Computed values

formula; space group; system; method; volume [Å³/atom]; experimental value
trigonal Al₇Cu₃Co₄; P3m1, #156; -; MACE-MPA-0 (machine-learned potential); 13; -
cubic MoWV₂; Fm-3m, #225; -; PBE; 15; -
Hf2ZrMoN4; P-6m2; P-6m2 order with 0% unlike pairs; PBEsol; 11; -
trigonal AlGa₂In₃N₆; P3m1, #156; uniaxial strain ∥ [11-20]: -3%; GFN1-xTB (tight binding); 15; -
hexagonal Mo₃WN₄; P-6m2, #187; +1.5% biaxial strain parallel to (0001); MACE-MPA-0 (machine-learned potential); 10; -
alpha-titanium; -; -; PBE; 18; volume 17.66 Å³/atom (diffraction)
trigonal GaInAs₂; P3m1, #156; -; GFN1-xTB (tight binding); 25; -
monoclinic GaAgSeTe; Cc, #9; -; MACE-MPA-0 (machine-learned potential); 29; -
tetragonal In₂K₂IClBr₂; P4mm, #99; -; r2SCAN; 33; -
cubic InCe₃; Pm-3m, #221; -0.75% biaxial strain parallel to (110); PBEsol; 26; -
orthorhombic ZnHgCdSe₃; C222, #21; -; Stillinger-Weber (force field); 26; -
tetragonal FeCuBaYO₅; P4mm, #99; -1.2% biaxial strain parallel to (001); PBEsol; 12; -
TiO2-II; Pbcn; +0.5% biaxial strain in the (010) plane; PET-MAD-S 1.6+D3(BJ) (machine-learned potential); 10; unstrained TiO2 (P42/mnm): volume 10.40 Å³/atom (diffraction)
rhombohedral Mo₃TaN₄; R-3m, #166; -; LDA; 10; -
rhombohedral In₇P₅As₂; R3m, #160; +0.5% biaxial strain parallel to (0001); PBE; 28; -
rhombohedral CSi₃O₈; R3m, #160; -; SevenNet-l3i5+D3(BJ) (machine-learned potential); 15; -
TaSbSe5; I4mm; -; PBE; 48; -
hexagonal AlInO₃; P6₃/mmc, #194; +2% biaxial strain parallel to (10-10); PET-OMAD-S (machine-learned potential); 11; -
hcp osmium; -; -; r2SCAN; 14; volume 13.98 Å³/atom (diffraction)
trigonal Al₄Se₃S; P3m1, #156; -; PBE+D3(BJ); 24; -
YAl2Si2; P-3m1; at 8 GPa; PBE; 18; YAl2Si2 (P-3m1) at ambient pressure: volume 20.06 Å³/atom (diffraction)
BAlSbAs; P1; -; PET-MAD-S 1.6 (machine-learned potential); 21; -
HfCoNiSi2; I-4m2; -; PET-OMat-S (machine-learned potential); 13; -
rhombohedral Ag₂SeS; R-3m, #166; -; PET-OMat-S (machine-learned potential); 20; -
orthorhombic Ti₃SrBa₂O₉; Cmmm, #65; at p = 10 GPa; rigid-ion Morse (force field); 12; -
monoclinic PtSnS₄; C2/m, #12; uniaxial strain ∥ [001]: +3%; PBE+D3(BJ); 21; -
rhombohedral BaB₂ZrO₆; R-3, #148; -3% biaxial strain parallel to (0001); PET-OMAD-S+D3(BJ) (machine-learned potential); 13; unstrained BaB2ZrO6 (R3c): volume 13.07 Å³/atom (diffraction)
rhombohedral VTaC₂; R-3m, #166; -; PBE; 10; -
monoclinic K₃Rb₂Cl₅; C2/m, #12; +2.4% biaxial strain parallel to (010); WC; 28; -
CuSbF4; Cmmm; at 6 GPa; PW91; 14; -
epsilon-TiH2; I4/mmm; -; PBEsol; 7; volume 7.25 Å³/atom (diffraction)
hexagonal Bi₃Ba₅; P6₃/mcm, #193; -; PBEsol; 44; -